Simulation summary

formula; symmetry; case; measured; method; remark; computed bandgap energy [eV]
InGaNAs; P3m1; +3.6% uniaxial strain along [1-100], other dimensions held; -; revTPSS; -; 0.00
B1 cesium bromide; -; biaxially strained by -4.5% in the (001) plane; unstrained CsBr (Pm-3m): band gap = 7.3 eV; DFT-HSE06; -; 5.55
ordered Ga0.5Al0.5BN2; Cm, no. 8; Cm ordering, 54% unlike pairs; -; PW91; -; 3.92
Nb3VC2; P3m1; +1.2% shear strain between [0001] and [11-20]; -; DFT-PBE; -; 0.00
Rb2CaH2Cl2; P4/mmm, no. 123; cell parameters taken from K2CaH2Cl2; -; r2SCAN+D3(BJ); -; 4.20
Hf4Se7Te; Cm; on the lattice of Pt4Se7Te; -; DFT-HSE06; -; 0.00
rock-salt PbTe; Fm-3m; -; band gap = 0.32 eV (rock salt, 300 K); DFT-r2SCAN; -; 1.04
InBSbAs; Pmm2, no. 25; -; -; DFT-PBE; -; 0.00
Sb2AsPO8; -; sheet; -; HSE06@PBE; -; 5.01
delafossite CuAlO2; R-3m; -; -; PW91+SOC; -; 1.80
BiSbSeTe2; P21/m, no. 11; -; -; DFT (LDA); -; 0.00
ramsdellite manganese dioxide; Pnma, no. 62; biaxially strained by +1.5% in the (001) plane; unstrained MnO2 (phase not stated): band gap = 0.25 eV; DFT-PBE; -; 0.82
La2Zr2O7 (lanthanum zirconate); Fd-3m, no. 227; +4.5% [001] uniaxial strain; -; RPBE; -; 3.95
ordered Sn0.25Ge0.375Si0.375; Pm, no. 6; biaxially strained by -2.4% in the (001) plane; -; DFT-PBEsol; -; 0.00
ordered Ge1.5Si0.5C; P3m1, no. 156; -; -; TPSS; -; 0.00
Ga3PAsSb; Imm2, no. 44; -; -; DFT-PBEsol; -; 0.25
SrTe2; Pa-3; -; -; PBEsol0; -; 3.19
Sn2GeMgO4; -; two-dimensional structure, uniaxial strain ε_xx = +1.6%, x ∥ shortest lattice vector; -; HSE06@PBE; -; 3.29
WRuAgAl intermetallic; F-43m, no. 216; -; -; DFT-PBE; -; 0.00
Sn2GeSiO8; Cmmm; +4.5% biaxial strain in the (001) plane, other dimensions held; -; DFT-PBE; -; 0.38
NaLaZrTiO6; P2/m, no. 10; -; -; DFT-r2SCAN; -; 2.45
Ba3ZrTi2O9; Amm2; +2% biaxial strain in the (001) plane, other dimensions held; -; HSE06+D3(BJ)-ATM; -; 3.65
InS (indium monosulfide); P63/mmc, no. 194; input structure in space group P63/mmc; InS (β, orthorhombic, Pnnm): band gap = 2.07 eV (indirect); PBE+D3(BJ); -; 0.81
GeBi2SeTe3; -; sheet; -; DFT-HSE06; -; 1.05
ordered MoSe0.25Te1.75; P3m1, no. 156; +1% [1-100] uniaxial strain; -; HSE06@PBE; -; 0.86
FeMn3Zn4 intermetallic; P4/mmm, no. 123; biaxially strained by +3% in the (001) plane; -; LAK; -; 0.00
zirconium molybdenum sulfide ZrMoS4; P-6m2, no. 187; -1.6% [0001] uniaxial strain; -; GFN1-xTB (tight binding); doubtful: it relaxed to a cell whose proportions differ from the given one's by over 8%; 0.40
lead scandium zirconium oxide PbSc2ZrO6; P21/c, no. 14; -; -; DFT-PBEsol; -; 1.48
ordered Li3OCl0.5Br0.5; P4/mmm, no. 123; biaxially strained by +2% in the (001) plane; -; DFT (LDA); -; 4.38
cesium sodium bromide Cs2NaBr3; P-3m1, no. 164; cell parameters taken from Cs2NaCl3; -; DFT-PBE; -; 4.42
sodium lanthanum tin oxide NaLaSn2O6; Fm-3m, no. 225; -; -; revPBE; -; 1.67
iron nickel boride FeNiB2; Pmc21, no. 26; +1.6% [010] uniaxial strain, lateral dimensions fixed; -; DFT (LDA); -; 0.00